Computed values

r2SCAN predicts that Y3GaN (Pm-3m, no. 221) has a magnetic moment of 0.00 μB per atom.
r2SCAN gives MoRu4Al3 (I4/mmm, no. 139) a magnetic moment of 0.00 μB per atom.
r²SCAN+U gives LiFeO2 (P41212) a magnetic moment of 0.00 μB per atom.
r2SCAN predicts that Tb2Ir2Hg (Immm, no. 71) (remark: 4f moments left out) has a magnetic moment of 0.00 μB per atom.
r2SCAN gives LiCuSb (F-43m, no. 216) a magnetic moment of 0.00 μB per atom.
r²SCAN+rVV10 predicts that CaGa(HAsO4)(AsO4)·2H2O (P2_1, no. 4) has a magnetic moment of 0.00 μB per atom.
r²SCANh gives TlSc24In7S48 (R3, no. 146) a magnetic moment of 0.00 μB per atom.
LDA gives Sc3HfSi8 (Pmm2, no. 25) a magnetic moment of 0.00 μB per atom.
r2SCAN gives Cd2Ir2O7 (Fd-3m) (remark: the magnetic order is undecided) a magnetic moment of 0.08 μB per atom.
r²SCAN+rVV10 gives CdIn4As4Se (R3m) a magnetic moment of 0.00 μB per atom.
r²SCAN+rVV10 gives Hg2CdTeSe2 (Imm2, no. 44) a magnetic moment of 0.00 μB per atom.
r2SCAN predicts that Sr3Cu3Zn (Imm2, no. 44) has a magnetic moment of 0.00 μB per atom.
r2SCAN predicts that KAg7Cd4Ge4S16 (P1) has a magnetic moment of 0.00 μB per atom.
HSE06 predicts that ordered BaZr0.75Ti0.25O3 (P4/mmm, no. 123) has a magnetic moment of 0.00 μB per atom.
r2SCAN predicts that BaIrO3 (Cmcm, no. 63) (remark: the magnetic order is undecided) has a magnetic moment of 0.19 μB per atom. As measured, BaIrO3 (9-layer polytype, C2/m) has a saturation moment per atom of 0.006 μB (5 K, magnetisation).
HSE06+D3 predicts that YBiSe3 (Pnma) has a magnetic moment of 0.00 μB per atom.